First-principles data

With PBEsol ΔSCF, scaled to measurement, we obtain for cubic BaF2 (Fm-3m) a position of the lowest-energy 4f-5d absorption band of trivalent cerium of 4.19 eV and an Eem(Ce³⁺, 5d → 4f) of 4.10 eV. Calculations on Li₂SnF₆ (Immm) with DFT-PBE yield a formation energy of -2.73 eV per atom. Calculations on AlB₂ (P6/mmm) with DFT-PBE yield a magnetic moment per atom of 0.00 μ_B/atom. With DFT-r2SCAN, we obtain for LuNi₂ (Imma) a formation energy of -0.36 eV per atom. Calculations on K2CuCdF6 (P4/mmm) with DFT-r2SCAN yield a formation energy of -2.51 eV per atom. Calculations on KNb(CN)₃ (P-6m2) with DFT-r2SCAN yield a density of 2.49 g/cm³, a formation energy ΔEcp relative to the most competing phases of 681 meV/atom, a cohesive energy of 5.43 eV per atom and a total density of states (TDOS) at EF of 0.14 per eV per atom. Calculations on Ag₂In (Pnma) (without spin polarization) with DFT-r2SCAN yield a cell volume per atom of 18.9 Å^3/atom. Calculations on BaLa3Cr3TiO12 (Pmmm) with a test of r²SCAN+U's magnetic order (no splitting calculated) yield an average altermagnetic spin splitting (HSE06) of 0.000 eV. With r²SCAN+rVV10, we obtain for K2PtF6 (P-3m1) a calculated bandgap energy of 3.16 eV. With r²SCAN+U, we obtain for Mg₂Fe₂O₅ (Cmcm) a cell volume per atom of 9.8 Å^3/atom. With DFT-r2SCAN, we obtain for Li₂ZrF₆ (P-31m) a compression modulus of 66 GPa. With r²SCAN+U, we obtain for Li₃Fe₂PdF₁₂ (I4₁md) a largest site-resolved magnetic moment of 4.03 μ_B, a magnetization of 0.00 T and an energy of the lowest non-ferromagnetic order relative to the ferromagnetic state of -14 meV per magnetic atom. With DFT-r2SCAN, we obtain for HfBe₂C₂ (P-3m1) a compression modulus of 224 GPa. With DFT-r2SCAN, we obtain for Mn₄Co₈InGe₃ (Pm-3m) a formation energy of -0.19 eV per atom. Calculations on NiMnAl2O6 (R3) with r²SCAN+U yield a cell volume per atom of 9.0 Å^3/atom. Calculations on Co₂Be₇Si₂ (R3m) with DFT-PBE yield a formation energy of -0.20 eV per atom.